Simulation summary

monoclinic Sr2Ni2In3Sn3 (C2) by DFT-PBEsol -> K_0 62 GPa
trigonal TiV2CN2 (P-3m1) by DFT-PBEsol -> K_0 320 GPa
monoclinic Ba2Cu3Al (Cm) by PET-MAD-S 1.6 (machine-learned potential) -> K_0 30 GPa
tetragonal NbPd2Al3 (P4/mmm) by PET-OMAD-S (machine-learned potential) -> K_0 151 GPa
CaBeF4 (I41/a) by DFT-PBEsol -> K_0 90 GPa
cubic TiTe2 (Fd-3m) by DFT-PBEsol -> K_0 44 GPa; vs measured: TiTe2 (1T, CdI2-type trigonal, P-3m1): bulk modulus 28.6 GPa (powder, high-pressure synchrotron XRD)
orthorhombic Li2Pb (Cmcm) by DFT-PBEsol -> K_0 31 GPa
tetragonal Ni6SnAs (P4/mmm) by PET-OMat-S (machine-learned potential) -> K_0 173 GPa
tetragonal TaZnAl2 (P4/mmm) by DFT-PBEsol -> K_0 137 GPa
monoclinic V10CoNi (C2/m) by MACE-MPA-0 (machine-learned potential) -> K_0 194 GPa
Sb4S5 (P21) by PET-OMAD-S+D3(BJ) (machine-learned potential) -> K_0 24 GPa
cubic Zn3GaN4 (P-43m) by PET-OMAD-S (machine-learned potential) -> K_0 149 GPa
cubic LaYCuZn (F-43m) by PBEsol+SOC -> K_0 63 GPa
tetragonal ScHf4Cu (P4/mmm) by PET-MAD-S 1.6 (machine-learned potential) -> K_0 80 GPa
cubic Mg2NiAg (Fm-3m) by DFT (LDA) -> K_0 94 GPa
triclinic AlInTeS5 (P1) by DFT-PBEsol -> K_0 23 GPa